When Ga3CuAs2Se2 (space group P-4m2, No. 115) is calculated with DFT (r2SCAN), the volume is 22.3 Å³/atom.

When AgGeSiP3 (space group Cm) is calculated with DFT (r2SCAN), the volume is 20.1 Å³/atom.

When Sn8Ge15RuO48 (space group P1, No. 1) is calculated with DFT (r2SCAN), the volume is 13.4 Å³/atom.

When Fe2Y3Si3 (space group Cmcm, No. 63) is calculated with DFT (r2SCAN), the volume is 18.9 Å³/atom.

When LaAgTiO4 (space group P4/nmm) is calculated with HSEsol, the volume is 12.9 Å³/atom. In the lab, it shows a volume of 13.31 Å³/atom (diffraction).

When Ge2As2Se5 (space group P-3m1, No. 164) is calculated with r2SCAN+rVV10, the volume is 22.6 Å³/atom.

We ran HSE06+D3 on Er2PbI2 (space group R-3m, No. 166) and found that its volume is 32.7 Å³/atom.

We ran DFT (PBEsol) on Rb3Pt4Tl4 (space group I-43m) and found that its volume is 27.2 Å³/atom.

When Zn8Ge8Te8SO47 (space group P1, No. 1) is calculated with PBE0, the volume is 11.0 Å³/atom.

We ran HSE06+D3 on Mo7AsF48 (space group Immm, No. 71) and found that its volume is 17.7 Å³/atom.

When Ni27ScSi26 (space group Pm-3m, No. 221) is calculated with DFT (r2SCAN), the volume is 11.1 Å³/atom.

When In3GaP4 (space group I-42m) is calculated with r2SCAN+rVV10, the volume is 24.0 Å³/atom.

We ran rev-vdW-DF2 on InSbS (space group C2/m, No. 12) and found that its volume is 29.5 Å³/atom.

When PdNbTi2 (space group Fm-3m, No. 225) is calculated with r2SCAN+rVV10, the volume is 15.8 Å³/atom.

We ran DFT (r2SCAN) on cubic antiperovskite PbCa3O and found that its volume is 22.6 Å³/atom. In experiments on PbCa3O (Pm-3m), the volume is 22.77 Å³/atom (diffraction).

When In3Mg2Na3 (space group R-3m, No. 166) is calculated with r2SCAN+rVV10, the volume is 23.9 Å³/atom.

We ran DFT (r2SCAN) on Sr7Zr(BO3)6 (space group R-3) and found that its volume is 13.3 Å³/atom.

We ran DFT (r2SCAN) on RuMnBa2O6 (space group C2/m, No. 12) and found that its volume is 13.3 Å³/atom.

We ran hybrid DFT (HSE06) on MgCdSn2P4 (space group I-4) and found that its volume is 25.2 Å³/atom.

We ran r2SCAN+rVV10 on CuYTe2 (space group P3m1, No. 156) and found that its volume is 27.7 Å³/atom.

We ran DFT (r2SCAN) on MoLa7Rb24Sb16O48 (space group P-3m1, No. 164) and found that its volume is 21.1 Å³/atom.

When Hf2CuN (space group P63/mmc) is calculated with DFT (r2SCAN), the volume is 14.9 Å³/atom.

We ran r2SCAN+rVV10 on NbSr2O4 (space group I4/mmm, No. 139) and found that its volume is 14.5 Å³/atom.

We ran r2SCAN+rVV10 on AgYSe2 (space group P212121, No. 19) and found that its volume is 24.5 Å³/atom.

When ZnPt2Hf (space group Pmmn, No. 59) is calculated with DFT (r2SCAN), the volume is 16.0 Å³/atom.

We ran DFT (r2SCAN) on RuAl6Lu17O36 (space group P1, No. 1) and found that its volume is 12.3 Å³/atom.

When Mo7FeBa24O48 (space group P1, No. 1) is calculated with DFT (r2SCAN), the volume is 16.1 Å³/atom.

We ran r2SCAN+rVV10 on Bi8Se3 (space group R-3m) and found that its volume is 32.3 Å³/atom.

We ran r2SCAN+rVV10 on Ir5La7 (space group C2/m, No. 12) and found that its volume is 27.5 Å³/atom.

We ran DFT (r2SCAN) on calcite-type lutetium borate and found that its volume is 11.3 Å³/atom. In experiments on it, the volume is 11.31 Å³/atom (diffraction).

We ran r2SCANh on GaBi7Si8O28 (space group C2, No. 5) and found that its volume is 13.1 Å³/atom.

We ran r2SCANh on Sn7BiO16 (space group Immm, No. 71) and found that its volume is 12.3 Å³/atom.